Computed values

GGA-PBE run on Al8C3Sn3 [C2/m, monoclinic], at 5 GPa finished: volume = 16.9 Å³/atom
rev-vdW-DF2 run on PtSeTe [P3m1, trigonal] finished: volume = 22.6 Å³/atom
GGA-PBE run on Rh2Cu intermetallic [I4/mcm, tetragonal] finished: volume = 13.9 Å³/atom
GGA-PBEsol run on Sr2HfTiO6 (strontium hafnium titanium oxide) [I4/m, tetragonal] finished: volume = 12.6 Å³/atom
r²SCAN run on cuprite-type Ag2O finished: volume = 17.9 Å³/atom; vs measured: volume 17.50 Å³/atom (diffraction)
DFT-LDA run on CuAl3 [Pm-3m] finished: volume = 14.4 Å³/atom
PET-OMat-S (machine-learned potential) run on YBiCr2O6 [R3] finished: volume = 12.9 Å³/atom
DFT-LDA run on zinc-blende InP [F-43m, cubic], ε_biax = -1% in the (001) plane finished: volume = 24.9 Å³/atom; vs measured: unstrained InP (F-43m): volume 25.03 Å³/atom (diffraction)
GGA-PBE run on BiSc6AlN8 (bismuth scandium aluminum nitride) [Pmm2, orthorhombic] finished: volume = 11.9 Å³/atom
PET-MAD-S 1.6 (machine-learned potential) run on SrAl2TiO6 (strontium aluminum titanium oxide) [Imm2, orthorhombic], at 3 GPa finished: volume = 9.9 Å³/atom
GFN1-xTB (tight binding) run on ordered Si0.5Ge0.5 [P2_1/m, monoclinic], ε_biax = +1% in the (001) plane finished: volume = 23.4 Å³/atom
PET-OMat-S (machine-learned potential) run on ordered Ga0.4Al0.6Sb [Cm, monoclinic] finished: volume = 30.2 Å³/atom
r²SCAN run on Ta2Mo4CN5 [P3m1] finished: volume = 10.4 Å³/atom
MACE-MPA-0 (machine-learned potential) run on Cd2LaTaN4 (cadmium lanthanum tantalum nitride) [I-4m2, tetragonal] finished: volume = 14.3 Å³/atom
rVV10 run on Ga4TeSeS2 [P3m1], +1% biaxial strain in the (0001) plane finished: volume = 25.7 Å³/atom
GGA-PBEsol run on PbSrHf2O6 (lead strontium hafnium oxide) [Fm-3m, cubic] finished: volume = 13.9 Å³/atom
MACE-MPA-0+D3(BJ) (machine-learned potential) run on Ga2NP [Pm, monoclinic], ε_biax = -1% in the (100) plane finished: volume = 15.2 Å³/atom
PW91 run on GaSb-I, ε_biax = +4.5% in the (001) plane finished: volume = 31.2 Å³/atom
PET-OMat-S (machine-learned potential) run on CsSn2Cl5 (cesium tin chloride) [I4/mcm, tetragonal] finished: volume = 33.0 Å³/atom; vs measured: volume 30.91 Å³/atom (diffraction)
r²SCAN run on Ga2SbAs [Pmn21] finished: volume = 25.7 Å³/atom
GGA-PBE run on Yb2SO [P4/mmm, tetragonal], ε_biax = -2% in the (001) plane (remark: doubtful) finished: volume = 17.5 Å³/atom
GFN1-xTB (tight binding) run on CuAu-ordered Ga2AsP [P-4m2], +3% biaxial strain in the (001) plane finished: volume = 23.8 Å³/atom
GGA-PBEsol run on GaAl2N3 (gallium aluminum nitride) [Cm, monoclinic], ε_biax = -0.75% in the (010) plane finished: volume = 10.7 Å³/atom
rev-vdW-DF2 run on B2S3 [R-3c] finished: volume = 17.6 Å³/atom; vs measured: B2S3 (P21/c): volume 20.04 Å³/atom (diffraction)